DFT results

## rhombohedral Cu3Ni2AgIn2 [R3m, rhombohedral]
r²SCAN results
calculated band gap: 0.00 eV

## rhombohedral Hf2Zr2CN3 [R-3m, rhombohedral]
PET-MAD-S 1.6 (machine-learned potential) results
elastic constant C44: 168.6 GPa
Poisson's ratio (Hill average): 0.217
longitudinal speed of sound in a polycrystal: 6.234 km/s
transverse speed of sound in a polycrystal: 3.750 km/s
elastic Debye temperature: 536.8 K

## tetragonal LaAg2AlPb [I4mm, tetragonal], I4mm atomic arrangement with 100% mixed pairs
PET-MAD-S 1.6 (machine-learned potential) results
energy relative to the P4/mmm order: -15.94 meV/atom

## trigonal SrCa2Te3 [P-3m1, trigonal]
SCAN results
energy of formation: -1.87 eV per atom

## tetragonal ScRhSnAl4 [P4/mmm, tetragonal], biaxially strained by -1% in the (100) plane
r²SCAN results
density of states within about 0.2 eV of the Fermi level: 0.294 states/eV per atom
energy relative to the unstrained cell: 2.696 meV/atom
mean in-plane stress, positive in tension: -2.482 GPa

## HfMnGaC [P-6m2]
PBEsol results
density: 9.916 g/cm³
mean distance to the nearest neighbour: 2.232 Å
lattice constant a: 3.090 Å
mean distance from the Hf site to its 3 nearest neighbours: 2.228 Å

## cubic SrTiO3 [Pm-3m], -2.4% biaxial strain in the (111) plane
PBEsol results
lattice constant a: 3.851 Å
density: 5.340 g/cm³
mean distance to the nearest neighbour: 2.078 Å
shortest distance from Ti to its first shell of neighbours: 1.926 Å
longest distance from Ti to its first shell of neighbours: 1.926 Å
strain normal to the (111) plane: 1.663 %
experimental value: unstrained SrTiO3 (cubic perovskite, Pm-3m): a = 3.9 Å (ceramic, 298 K, powder XRD); unstrained SrTiO3 (isometric, Pm-3m): density = 5.13 g/cm³ (single crystal)

## tetragonal Np2Rh2Zn [P4/mbm, tetragonal]
optPBE-vdW results
energy of formation: -0.29 eV per atom

## rhombohedral graphite (C) [R-3m], +2.4% uniaxial strain along [1-100]
r2SCAN+rVV10 results
volume: 8.9 Å³ per atom
experimental value: unstrained C (R-3m): volume = 8.74 Å³/atom (diffraction)

## tetragonal Sc2PtAl4Ge2 [I4/mmm, tetragonal]
PET-OMat-S (machine-learned potential) results
shear modulus (Hill average): 41.95 GPa
Young's modulus (Hill average): 109.2 GPa
elastic constant C11: 143.2 GPa
elastic constant C12: 50.40 GPa
elastic constant C13: 69.02 GPa
elastic constant C33: 168.0 GPa

## U3Si [I4/mcm]
PBEsol results
calculated band gap: 0.00 eV
experimental value: band gap = 0 eV (metallic, no gap)

## trigonal Zr2WS2Se4 [P3m1, trigonal]
r2SCAN+rVV10 results
energy of formation: -1.18 eV per atom

## orthorhombic SnSSe [I212121, orthorhombic]
PET-OMAD-S (machine-learned potential) results
volume: 28.8 Å³ per atom

## YTeSe2O [P4/nmm]
MACE-MPA-0 (machine-learned potential) results
remark: without LO-TO splitting
top optical phonon: 425 cm⁻¹

## Ca2Ir3Pb [R-3m]
MACE-MPA-0 (machine-learned potential) results
energy of formation: -0.28 eV per atom

## cubic CoPd7 [Fm-3m, cubic]
TM results
density of states within about 0.2 eV of the Fermi level: 1.569 states/eV per atom
spin polarisation near the Fermi level: -60.31 %
largest spin moment on one atom: 2.209 μB